{"formula": "PbZrO3", "sg": "P21/c", "measured": "PbZrO3 (Pbam): volume 14.25 Å³/atom (300 K, diffraction)", "xc": "DFT-r2SCAN", "V/N [Å³ per atom]": 15}
{"formula": "TiV₆Mn₂", "sg": "C2/m, monoclinic", "xc": "DFT-r2SCAN", "V/N [Å³ per atom]": 13}
{"formula": "Li₅Ce₃S₈", "sg": "R3̄m, rhombohedral", "xc": "DFT-r2SCAN", "V/N [Å³ per atom]": 21}
{"formula": "C15H18O7", "sg": "P21", "xc": "r2SCAN+rVV10", "V/N [Å³ per atom]": 9}
{"formula": "Cs4IBr3", "sg": "Cmmm", "xc": "r2SCAN+rVV10", "V/N [Å³ per atom]": 49}
{"formula": "AlSnAsO₆", "sg": "P3̄1c, trigonal", "xc": "DFT-r2SCAN", "V/N [Å³ per atom]": 10}
{"formula": "YNiRhSi₂", "sg": "I4̄m2, tetragonal", "xc": "DFT-r2SCAN", "V/N [Å³ per atom]": 16}
{"formula": "ZnAl₂Se₂S₂", "sg": "Pm, monoclinic", "xc": "DFT-r2SCAN", "V/N [Å³ per atom]": 23}
{"formula": "Cs2Li2NpS4", "sg": "C2/m", "xc": "r2SCAN+rVV10", "V/N [Å³ per atom]": 26}
{"formula": "Sc₃Rh₂Ag", "sg": "P4/mmm, tetragonal", "xc": "DFT-r2SCAN", "V/N [Å³ per atom]": 18}
{"formula": "CaC₂O₄N₄H₆", "sg": "P2₁/c, monoclinic", "measured": "volume 9.76 Å³/atom (diffraction)", "xc": "r2SCAN+rVV10", "V/N [Å³ per atom]": 9}
{"formula": "Ba₂MgIn₂Sb₄", "sg": "C2/m, monoclinic", "xc": "r2SCAN+rVV10", "V/N [Å³ per atom]": 32}
{"formula": "C₁₁H₁₇Cl₃O₄", "sg": "P2₁, monoclinic", "xc": "r2SCAN+rVV10", "V/N [Å³ per atom]": 10}
{"formula": "NiPd₄", "sg": "R3̄m, rhombohedral", "xc": "DFT-r2SCAN", "V/N [Å³ per atom]": 14}
{"formula": "La4Bi3Sb", "sg": "P2/c", "xc": "r2SCAN+rVV10", "V/N [Å³ per atom]": 36}
{"formula": "C₈H₂₀Cl₄N₂Pb", "sg": "P2₁/c, monoclinic", "xc": "r2SCAN+rVV10", "V/N [Å³ per atom]": 11}
{"formula": "C₁₃H₁₈N₂O₄", "sg": "Cc, monoclinic", "xc": "r2SCAN+rVV10", "V/N [Å³ per atom]": 9}
{"formula": "Ag₂Cu₄F₉", "sg": "C2/c, monoclinic", "xc": "DFT-r2SCAN", "V/N [Å³ per atom]": 13}
{"formula": "molybdic oxide", "sg": "Pm3̄m, cubic", "measured": "MoO3 (Pnma): volume 12.69 Å³/atom (diffraction)", "xc": "DFT-r2SCAN", "V/N [Å³ per atom]": 14}
{"formula": "BaLa₂Mg", "sg": "P4mm, tetragonal", "xc": "DFT-r2SCAN", "V/N [Å³ per atom]": 40}
{"formula": "Pt₂CuSi₄", "sg": "Cc, monoclinic", "xc": "DFT-r2SCAN", "V/N [Å³ per atom]": 16}
{"formula": "YTaN₂", "sg": "P6₃/mmc, hexagonal", "xc": "DFT-r2SCAN", "V/N [Å³ per atom]": 12}
{"formula": "La2CoSn2", "sg": "C2/m", "xc": "DFT-r2SCAN", "V/N [Å³ per atom]": 27}
{"formula": "InTe3", "sg": "Cmcm", "xc": "r2SCAN+rVV10", "V/N [Å³ per atom]": 31}